First-principles data

SevenNet-0 (machine-learned potential) gives IrCuAl2 in P4/mmm (remark: without LO-TO splitting) a top zone-centre optical mode of 255 1/cm.
LDA predicts that WPF in P-6m2 (remark: without LO-TO splitting) has a top zone-centre optical mode of 394 1/cm.
PET-OMat-S (machine-learned potential) predicts that tetragonal Al₄CuIr in #123 (remark: without LO-TO splitting) has a top zone-centre optical mode of 401 1/cm.
PW91 gives a 2D sheet of platinum ditelluride (remark: without LO-TO splitting) a top zone-centre optical mode of 180 1/cm.
PBEsol gives monoclinic scandium disilicate in #11 (remark: without LO-TO splitting) a top zone-centre optical mode of 1035 1/cm.
bond-order (force field) predicts that trigonal ordered Cd₀.₅Zn₀.₅Te in #156 (+1% (0001) biaxial strain) (remark: without LO-TO splitting) has a top zone-centre optical mode of 223 1/cm.
MACE-MPA-0 (machine-learned potential) gives AgCoO2 in P63mc (remark: without LO-TO splitting) a top zone-centre optical mode of 477 1/cm.
PBE predicts that wurtzite GaN in P63mc (+1.6% biaxial strain in the (10-10) plane) (remark: without LO-TO splitting) has a top zone-centre optical mode of 630 1/cm. When unstrained GaN (P63mc) is measured, the highest zone-centre phonon is 692 cm⁻¹ (300 K, inelastic x-ray scattering).
PBEsol predicts that rutile tin dioxide in #136 (remark: without LO-TO splitting) has a top zone-centre optical mode of 733 1/cm. In experiments on it, the highest zone-centre phonon is 776 cm⁻¹ (rutile, B2g Raman).
PBE predicts that a 2D sheet of germanium monosulfide (biaxial strain ε_∥ = +2%) (remark: without LO-TO splitting) has a top zone-centre optical mode of 340 1/cm.
PET-OMAD-S (machine-learned potential) predicts that trigonal WTaCO in #156 (remark: without LO-TO splitting) has a top zone-centre optical mode of 755 1/cm.
r²SCAN predicts that tetragonal AlCoRuNb in #99 (remark: without LO-TO splitting) has a top zone-centre optical mode of 386 1/cm.
PET-OMat-S (machine-learned potential) gives trigonal ordered Ge₀.₇₅Si₀.₂₅ in #156 (remark: without LO-TO splitting) a top zone-centre optical mode of 380 1/cm.
PET-OMat-S+D3(BJ) (machine-learned potential) predicts that α-Zr₂N₂S (+1.2% (112̄0) biaxial strain) (remark: without LO-TO splitting) has a top zone-centre optical mode of 584 1/cm.
PBEsol gives trigonal ordered Cd₀.₇₅Zn₀.₂₅Se₀.₇₅Te₀.₂₅ in #156 (remark: without LO-TO splitting) a top zone-centre optical mode of 218 1/cm.
PET-OMAD-S (machine-learned potential) predicts that rhombohedral ordered InP₀.₆As₀.₄ in #160 (remark: without LO-TO splitting) has a top zone-centre optical mode of 323 1/cm.
PBE gives rhombohedral zinc silicon nitride in #160 (remark: without LO-TO splitting) a top zone-centre optical mode of 985 1/cm.
SevenNet-l3i5 (machine-learned potential) predicts that rhombohedral ordered In₀.₄Ga₀.₆N in #160 (remark: without LO-TO splitting) has a top zone-centre optical mode of 649 1/cm.
PET-OMAD-S (machine-learned potential) gives PbSi3C3Sn in Pmm2 (remark: without LO-TO splitting) a top zone-centre optical mode of 747 1/cm.
MACE-MPA-0 (machine-learned potential) gives monoclinic NbIn₂SbO₈ in #8 (remark: without LO-TO splitting) a top zone-centre optical mode of 875 1/cm.
PET-OMAD-S (machine-learned potential) gives beta-molybdenum disilicide in #180 (+2.4% uniaxial strain parallel to [11̄00]) (remark: without LO-TO splitting) a top zone-centre optical mode of 406 1/cm. In the lab, unstrained MoSi2 (I4/mmm) shows a highest zone-centre phonon of 440 cm⁻¹ (Raman scattering).
EAM (force field) gives AgAl in Pmmn (+2.4% biaxial strain in the (010) plane, other dimensions held) (remark: doubtful: it relaxed to a cell whose proportions differ from the given one's by over 8%; without LO-TO splitting) a top zone-centre optical mode of 231 1/cm.
PBE gives trigonal CSi₃ in #156 (remark: without LO-TO splitting) a top zone-centre optical mode of 696 1/cm.
PBE gives trigonal AlB₂P₂Sb in #156 (at 5 GPa) (remark: without LO-TO splitting) a top zone-centre optical mode of 731 1/cm.